| crystal | symmetry | case | functional | remark | result | experiment |
|---|---|---|---|---|---|---|
| Na₂AgSbBr₆ | #146 | V_{Br}[0] (site 1 of 2), 40 atoms per supercell | DD-RSH-CAM | - | theoretical largest Eg near the Fermi energy 2.449 eV; theoretical HOMO-LUMO energy gap ΔEHL 2.449 eV; total spin moment ms of the cell 1 μB; largest on-site spin moment 0.585 μB | - |
| La2MoO5 | I4/m | Nb substituting for Mo, 1 in 4 | r2SCAN+rVV10 | - | theoretical largest Eg near the Fermi energy 1.012 eV; theoretical HOMO-LUMO energy gap ΔEHL 0.000 eV | - |
| HfSe2 | - | sheet | DFT-HSE06 | - | theoretical largest Eg near the Fermi energy 1.396 eV; theoretical HOMO-LUMO energy gap ΔEHL 1.396 eV | - |
| ordered Ga₀.₆Al₀.₄N | #44 | Cd_{Ga} (site 1 of 2), substitution level 1/15 | HSEsol | - | theoretical largest Eg near the Fermi energy 2.761 eV; theoretical HOMO-LUMO energy gap ΔEHL 0.492 eV; total spin moment ms of the cell 1 μB; largest on-site spin moment 0.331 μB | Ga0.6Al0.4N (alloy, wurtzite, P63mc): band gap = 4.22 eV (film, 295 K, optical transmission) |
| CaMg₂AsBi | #156 | - | DD-r2SCANH | - | theoretical largest Eg near the Fermi energy 1.602 eV; theoretical HOMO-LUMO energy gap ΔEHL 1.602 eV | - |
| Zn3InAlSe6 | R3 | neutral Zn vacancy, 33-atom cell | SCAN+rVV10 | - | theoretical largest Eg near the Fermi energy 1.290 eV; theoretical HOMO-LUMO energy gap ΔEHL 1.290 eV | - |
| cadmium germanium diphosphide chalcopyrite | - | Te_{P}, substitution level 1/16 | GAM | - | theoretical largest Eg near the Fermi energy 1.059 eV; theoretical HOMO-LUMO energy gap ΔEHL 0.000 eV | undoped CdGeP2 (I-42d): band gap = 1.8 eV |
| Li2Ba2SbBi | P-6m2 | Se substituting for Bi, 1 in 4 | rev-vdW-DF2 | - | theoretical largest Eg near the Fermi energy 0.636 eV; theoretical HOMO-LUMO energy gap ΔEHL 0.000 eV | - |
| CsAlTe₃ | #14 | Te_{Al}[0], 40 atoms per supercell | DFT-PBEsol | - | theoretical largest Eg near the Fermi energy 0.743 eV; theoretical HOMO-LUMO energy gap ΔEHL 0.153 eV | - |
| K2TeBr4I2 | I4/m | - | DFT-HSE06 | - | theoretical largest Eg near the Fermi energy 2.355 eV; theoretical HOMO-LUMO energy gap ΔEHL 2.355 eV | - |
| calcium difluoride | #62 | - | DFT-HSE06 | - | theoretical largest Eg near the Fermi energy 9.832 eV; theoretical HOMO-LUMO energy gap ΔEHL 9.832 eV | CaF2 (fluorite, Fm-3m): band gap = 12.0 eV |
| MgCN2 | R-3m | Pd substituting for Mg, 1 in 16 | DFT-HSE06 | doubtful | theoretical largest Eg near the Fermi energy 2.441 eV | - |
| GeO2 | Ima2 | - | HISS | - | theoretical largest Eg near the Fermi energy 6.957 eV; theoretical HOMO-LUMO energy gap ΔEHL 6.957 eV | GeO2 (rutile, P42/mnm): band gap = 4.68 eV (10 K, optical absorption) |
| ordered W₀.₅Mo₀.₅Se₁.₅Te₀.₅ | #164 | As_{Se} (site 1 of 3), substitution level 1/24 | r2SCAN+rVV10 | - | theoretical largest Eg near the Fermi energy 0.308 eV; theoretical HOMO-LUMO energy gap ΔEHL 0.000 eV | - |
| ordered In₀.₂₅Ga₀.₇₅P₀.₅Sb₀.₅ | #5 | - | DD-PBE0 | - | theoretical largest Eg near the Fermi energy 0.731 eV; theoretical HOMO-LUMO energy gap ΔEHL 0.731 eV | - |
| chalcopyrite AIS | #122 | Ga_{In}, substitution level 1/10 | SCAN+rVV10 | - | theoretical largest Eg near the Fermi energy 0.770 eV; theoretical HOMO-LUMO energy gap ΔEHL 0.770 eV | undoped AgInS2 (chalcopyrite, I-42d): band gap = 1.9 eV (direct, at unspecified low temperature, electroreflectance) |
| potassium hexabromotellurate(IV) | #14 | Cl_{Br} (site 1 of 3), 8.33% Cl substitution | vdW-DF3-opt2 | - | theoretical largest Eg near the Fermi energy 2.441 eV; theoretical HOMO-LUMO energy gap ΔEHL 2.441 eV | undoped K2TeBr6 (P21/c): optical gap = 2.17 eV (optical) |
| Mg3Zn5S8 | P3m1 | N substituting for S (site 5 of 8), 1 in 24 | DFT-HSE06 | doubtful: the run may have ended in a false, metastable or unconverged electronic or spin state | theoretical largest Eg near the Fermi energy 3.195 eV; theoretical HOMO-LUMO energy gap ΔEHL 0.000 eV; total spin moment ms of the cell 0.014 μB; largest on-site spin moment 0.225 μB | - |
| Rb₂Mn₃S₄ | #72 | Oᵢ[0], 36 atoms per supercell | DFT-HSE06 | not the ground state | theoretical largest Eg near the Fermi energy 1.504 eV; theoretical HOMO-LUMO energy gap ΔEHL 0.261 eV; total spin moment ms of the cell 58 μB; largest on-site spin moment 4.481 μB | - |
| BaHf₂O₅ | #12 | S_{O} (site 5 of 8), substitution level 1/30 | DD-RSH-CAM | - | theoretical largest Eg near the Fermi energy 5.312 eV; theoretical HOMO-LUMO energy gap ΔEHL 5.312 eV | - |
| FeTeSe | P2/m | neutral He interstitial, 24-atom cell | DFT-HSE06 | - | theoretical largest Eg near the Fermi energy 0.429 eV; theoretical HOMO-LUMO energy gap ΔEHL 0.429 eV | - |
| cadmium(II) iodide | - | Hg_{Cd} in a sheet, substitution level 1/12 | DFT-HSE06 | - | theoretical largest Eg near the Fermi energy 2.805 eV; theoretical HOMO-LUMO energy gap ΔEHL 2.805 eV | - |
| K3BiAs6Se12 | P-3 | neutral K vacancy (12-fold site), 44-atom cell | DFT-HSE06 | - | theoretical largest Eg near the Fermi energy 2.071 eV; theoretical HOMO-LUMO energy gap ΔEHL 0.000 eV | - |
| CdHgZnSe3 | P3m1 | neutral Se-on-Hg antisite (site 1 of 2), 36-atom cell | DFT-PBEsol | - | theoretical largest Eg near the Fermi energy 0.361 eV; theoretical HOMO-LUMO energy gap ΔEHL 0.361 eV | - |